DFT results

Q: What does DFT-PBE give for AgSbTe2 [R3m, No. 160]?
A: The crystallographic density D_x is 5.462 g/cc, the average nearest-neighbor distance is 2.840 Å, the unit-cell edge length a is 5.043 Å, the unit-cell parameter c is 20.07 Å and the mean bond length between the Ag site and its 4 nearest neighbours is 2.933 Å.
In experiments on AgSbTe2 (Fm-3m), the density is 7.12 g/cm³ (X-ray density).

Q: What does rev-vdW-DF2 give for NiFeSeTe [Pmm2, No. 25]?
A: The crystallographic density D_x is 6.833 g/cc, the average nearest-neighbor distance is 2.388 Å, the unit-cell edge length a is 3.665 Å, the lattice constant b is 3.698 Å, the unit-cell parameter c is 5.757 Å and the mean bond length between the Ni site and its 8 nearest neighbours is 2.518 Å.

Q: What does DFT-PBE give for Hg2STe [P4/mmm, No. 123]?
A: The crystallographic density D_x is 9.113 g/cc, the average nearest-neighbor distance is 2.941 Å, the unit-cell edge length a is 4.159 Å, the unit-cell parameter c is 5.907 Å and the mean bond length between the Hg site and its 6 nearest neighbours is 2.945 Å.

Q: What does DFT-PBE give for Hf2N2O [Cmc2_1, No. 36]?
A: The crystallographic density D_x is 6.554 g/cc, the average nearest-neighbor distance is 1.986 Å, the unit-cell edge length a is 10.92 Å, the lattice constant b is 6.383 Å, the unit-cell parameter c is 5.829 Å and the mean bond length between the Hf site and its 4 nearest neighbours is 2.025 Å.

Q: What does rev-vdW-DF2 give for Ta2Si3C3Sn2 [R3m]?
A: The crystallographic density D_x is 7.799 g/cc, the average nearest-neighbor distance is 2.151 Å, the unit-cell edge length a is 3.130 Å, the unit-cell parameter c is 54.18 Å and the average distance from the Ta site to its first coordination shell is 2.973 Å.

Q: What does DFT-PBE give for MoRe [Cmmm, No. 65]?
A: The crystallographic density D_x is 15.25 g/cc, the average nearest-neighbor distance is 2.711 Å, the unit-cell edge length a is 3.131 Å, the lattice constant b is 4.427 Å, the unit-cell parameter c is 4.432 Å and the closest interatomic contact involving molybdenum is 2.711 Å.

Task: estimate the DFT-r2SCAN result for Ca2Mg4SbBi3 [P3m1, No. 156].
Answer: crystallographic density D_x 5.183 g/cc, average nearest-neighbor distance 2.979 Å, unit-cell edge length a 4.725 Å, unit-cell parameter c 15.35 Å and mean bond length between the Sb site and its 7 nearest neighbours 3.061 Å

Q: What does DFT-PBEsol give for SrBaTi2O6 [P4/mmm, No. 123]?
A: The crystallographic density D_x is 5.675 g/cc, the average nearest-neighbor distance is 2.118 Å, the unit-cell edge length a is 3.936 Å, the unit-cell parameter c is 7.868 Å and the mean bond length between the Ti site and its 6 nearest neighbours is 1.968 Å.

Q: What does DFT-PBEsol give for LaGa6 [P4/nbm, No. 125]?
A: The crystallographic density D_x is 6.764 g/cc, the average nearest-neighbor distance is 2.581 Å, the unit-cell edge length a is 5.976 Å, the unit-cell parameter c is 7.662 Å and the average distance from the Ga site to its first coordination shell is 2.576 Å.
In the lab, it shows a = 6.104, c = 7.705 Å (X-ray diffraction).

Q: What does DFT-PBE give for GaH2F [P4/mmm, No. 123]?
A: The crystallographic density D_x is 3.202 g/cc, the average nearest-neighbor distance is 1.787 Å, the unit-cell edge length a is 3.437 Å, the unit-cell parameter c is 3.984 Å and the mean bond length between the Ga site and its 4 nearest neighbours is 1.718 Å.

Task: estimate the rev-vdW-DF2 result for Na2TeO3 [Pma2, No. 28].
Answer: crystallographic density D_x 3.850 g/cc, average nearest-neighbor distance 2.042 Å, unit-cell edge length a 10.62 Å, lattice constant b 4.841 Å, unit-cell parameter c 3.718 Å and mean bond length between the Na site and its 6 nearest neighbours 2.559 Å

Q: What does DFT-PBE give for Cr2Cu2C [P4/mmm, No. 123] (remark: not the ground state; doubtful)?
A: The crystallographic density D_x is 6.723 g/cc, the average nearest-neighbor distance is 2.117 Å, the unit-cell edge length a is 3.903 Å, the unit-cell parameter c is 3.942 Å and the mean bond length between the Cu site and its 2 nearest neighbours is 1.951 Å.

Task: estimate the DFT-PBEsol result for Fe5Cu4Pt [P4/mmm, No. 123].
Answer: crystallographic density D_x 10.23 g/cc, average nearest-neighbor distance 2.533 Å, unit-cell edge length a 2.564 Å, unit-cell parameter c 17.98 Å and average distance from the Cu site to its first coordination shell 2.583 Å

Q: What does DFT-PBEsol give for SbInP2 [Cm, No. 8]?
A: The crystallographic density D_x is 5.257 g/cc, the average nearest-neighbor distance is 2.556 Å, the unit-cell edge length a is 14.93 Å, the lattice constant b is 3.980 Å, the unit-cell parameter c is 9.539 Å and the lattice parameter β (conventional cell) is 93.58 degrees.

Q: What does DFT-PBE give for Sc4GaN5 [I4/mmm]?
A: The crystallographic density D_x is 4.736 g/cc, the average nearest-neighbor distance is 2.198 Å, the unit-cell edge length a is 3.171 Å, the unit-cell parameter c is 22.29 Å and the mean bond length between the Ga site and its 6 nearest neighbours is 2.220 Å.

Task: estimate the DFT-PBEsol result for CoAl5 [R-3c, No. 167].
Answer: crystallographic density D_x 3.737 g/cc, average nearest-neighbor distance 2.678 Å, unit-cell edge length a 4.672 Å, unit-cell parameter c 27.33 Å and mean bond length between the Co site and its 12 nearest neighbours 2.722 Å